Q: What does PBEsol give for layered perovskite MoO4Sr2 (under uniaxial strain of -1.2% in the [100] direction)?
A: The electronic DOS in a window of about ±0.2 eV centered on the Fermi energy is 0.331 states/eV per atom, the strain-induced change in total energy is 1.951 meV per atom and the uniaxial stress (tension positive) is -3.740 GPa.

Task: estimate the r2SCAN result for rubidium tribromide (RbBr3) (I4/mmm, tetragonal).
Answer: electronic DOS in a window of about ±0.2 eV centered on the Fermi energy 1.197 states/eV per atom and Fermi velocity averaged over the Fermi surface 3.050 10⁵ m/s

Task: estimate the PBE+D3(BJ) result for Hf2Se6Ti (P-3m1, trigonal) (+2.4% equibiaxial strain in (11-20)) (remark: doubtful).
Answer: electronic DOS in a window of about ±0.2 eV centered on the Fermi energy 0.127 states/eV per atom

Q: What does PBE give for NbO4Zr (P-4m2, tetragonal)?
A: The electronic DOS in a window of about ±0.2 eV centered on the Fermi energy is 0.653 states/eV per atom.

Task: estimate the PBEsol result for Co6MoTa (P-6m2, hexagonal) (-0.75% equibiaxial strain in (0001)).
Answer: electronic DOS in a window of about ±0.2 eV centered on the Fermi energy 0.954 states/eV per atom, strain-induced change in total energy 2.349 meV per atom and mean biaxial stress (tension positive) -4.520 GPa

Q: What does rSCAN give for NbH (I4/mmm) (-1.5% biaxial strain in the (001) plane)?
A: The electronic DOS in a window of about ±0.2 eV centered on the Fermi energy is 0.472 states/eV per atom and the Fermi velocity averaged over the Fermi surface is 5.070 10⁵ m/s.

Task: estimate the PBEsol result for AlCNb2 (P63/mmc, hexagonal) (at the lattice parameters of Nb2CSn).
Answer: electronic DOS in a window of about ±0.2 eV centered on the Fermi energy 0.447 states/eV per atom

Task: estimate the LAK result for GaInNSb (Pmm2, orthorhombic).
Answer: electronic DOS in a window of about ±0.2 eV centered on the Fermi energy 0.276 states/eV per atom and Fermi velocity averaged over the Fermi surface 7.825 10⁵ m/s

Task: estimate the revPBE result for Co3Cu2Pt (Cmmm, orthorhombic).
Answer: electronic DOS in a window of about ±0.2 eV centered on the Fermi energy 1.236 states/eV per atom, spin polarisation in the vicinity of the Fermi level -69.93 % and largest on-site spin moment 1.668 Bohr magnetons

Q: What does PBE give for Co5NbTa2Ti2 (P4/mmm, tetragonal) ((110) in-plane biaxial strain of +3%, no out-of-plane cell relaxation)?
A: The electronic DOS in a window of about ±0.2 eV centered on the Fermi energy is 1.296 states/eV per atom and the mean biaxial stress (tension positive) is 11.10 GPa.

Q: What does PBEsol give for body-centered cubic elemental ruthenium?
A: The electronic DOS in a window of about ±0.2 eV centered on the Fermi energy is 1.849 states/eV per atom and the Fermi velocity averaged over the Fermi surface is 3.849 10⁵ m/s.

Task: estimate the WC+SOC result for Si4Ge3 (C2/m).
Answer: electronic DOS in a window of about ±0.2 eV centered on the Fermi energy 0.344 states/eV per atom

Q: What does PBE give for CInScTa (P63mc, hexagonal) (-1.6% equibiaxial strain in (0001))?
A: The electronic DOS in a window of about ±0.2 eV centered on the Fermi energy is 0.299 states/eV per atom.

Q: What does LAK give for rock-salt MnTe (Fm-3m) (remark: not the ground state)?
A: The electronic DOS in a window of about ±0.2 eV centered on the Fermi energy is 0.092 states/eV per atom, the spin polarisation in the vicinity of the Fermi level is 97.96 % and the largest on-site spin moment is 4.515 Bohr magnetons.
When MnTe (NiAs type, P63/mmc) is measured, the ordered moment is 5 μB (for Mn).

Q: What does PBEsol give for rhombohedral lithium nickel dioxide (+3.6% equibiaxial strain in (0001))?
A: The electronic DOS in a window of about ±0.2 eV centered on the Fermi energy is 0.568 states/eV per atom, the Fermi velocity averaged over the Fermi surface is 1.542 10⁵ m/s, the spin polarisation in the vicinity of the Fermi level is 99.67 %, the largest on-site spin moment is 0.733 Bohr magnetons, the strain-induced change in total energy is 20.86 meV per atom and the mean biaxial stress (tension positive) is 11.17 GPa.

Q: What does PBEsol give for Ni4Ge3Si3 (P-6m2)?
A: The electronic DOS in a window of about ±0.2 eV centered on the Fermi energy is 0.291 states/eV per atom.

Task: estimate the PBEsol+U result for AlInO2Ti4 (P-6m2, hexagonal) (-0.8% equibiaxial strain in (10-10)).
Answer: electronic DOS in a window of about ±0.2 eV centered on the Fermi energy 0.637 states/eV per atom

Task: estimate the rev-vdW-DF2 result for C2TaZr (R-3m, rhombohedral) (under uniaxial strain of -1.2% in the [0001] direction).
Answer: electronic DOS in a window of about ±0.2 eV centered on the Fermi energy 0.276 states/eV per atom, Fermi velocity averaged over the Fermi surface 7.360 10⁵ m/s, strain-induced change in total energy 2.425 meV per atom and uniaxial stress (tension positive) -5.421 GPa

Task: estimate the MS2 result for delta-yttrium(II) hydride (Fm-3m, cubic).
Answer: electronic DOS in a window of about ±0.2 eV centered on the Fermi energy 0.219 states/eV per atom and Fermi velocity averaged over the Fermi surface 6.606 10⁵ m/s

Q: What does PBE give for MoN4TaW2 (P3m1, trigonal) (-3.6% strain along [1-100], no Poisson relaxation)?
A: The electronic DOS in a window of about ±0.2 eV centered on the Fermi energy is 0.301 states/eV per atom, the strain-induced change in total energy is 28.04 meV per atom and the uniaxial stress (tension positive) is -25.59 GPa.

Task: estimate the LDA result for CoTi (P4/nmm, tetragonal).
Answer: electronic DOS in a window of about ±0.2 eV centered on the Fermi energy 1.126 states/eV per atom and Fermi velocity averaged over the Fermi surface 2.757 10⁵ m/s

Q: What does PBE give for FeNi (R-3m, rhombohedral)?
A: The electronic DOS in a window of about ±0.2 eV centered on the Fermi energy is 0.910 states/eV per atom, the Fermi velocity averaged over the Fermi surface is 3.445 10⁵ m/s, the spin polarisation in the vicinity of the Fermi level is -61.82 % and the largest on-site spin moment is 2.553 Bohr magnetons.
Experiment gives FeNi (alloy, Fm-3m) an ordered moment of 2.6 μB (for Fe, neutron diffuse scattering).

Q: What does PBE+D2 give for AsGa4Sb3 (P3m1, trigonal)?
A: The electronic DOS in a window of about ±0.2 eV centered on the Fermi energy is 0.036 states/eV per atom.

Task: estimate the PBE result for WMoP2Cl2 (P-6m2).
Answer: electronic DOS in a window of about ±0.2 eV centered on the Fermi energy 0.674 states/eV per atom